{"formula": "InGa2NSb2", "sg": "Imm2", "xc": "PET-MAD-S 1.6 (machine-learned potential)", "average volume per atom [Å3/atom]": 23.5}
{"formula": "Ag2KSbSe4", "sg": "I-42m", "xc": "DFT (r2SCAN)", "average volume per atom [Å3/atom]": 28.9}
{"formula": "ZrHfSbN", "sg": "P-6m2", "xc": "DFT (r2SCAN)", "average volume per atom [Å3/atom]": 17.2}
{"formula": "Mg2CdZnSe4", "sg": "Cm", "case": "-0.8% biaxial strain in the (001) plane", "xc": "DFT (r2SCAN)", "average volume per atom [Å3/atom]": 25.8}
{"formula": "W2InCsO8", "sg": "P-3m1", "case": "-1% (10-10) biaxial strain", "xc": "DFT (PBEsol)", "average volume per atom [Å3/atom]": 20.0}
{"formula": "Ga2CuRu", "sg": "Fm-3m", "xc": "DFT (LDA)", "average volume per atom [Å3/atom]": 12.9}
{"formula": "B4AsBi3", "sg": "I-42m", "xc": "hybrid DFT (HSE06)", "average volume per atom [Å3/atom]": 18.3}
{"formula": "TeSeO4", "sg": "C222_1", "observed": "TeSeO4 (P1): volume = 15.14 Å³/atom (diffraction)", "xc": "DFT (PBEsol)", "average volume per atom [Å3/atom]": 14.2}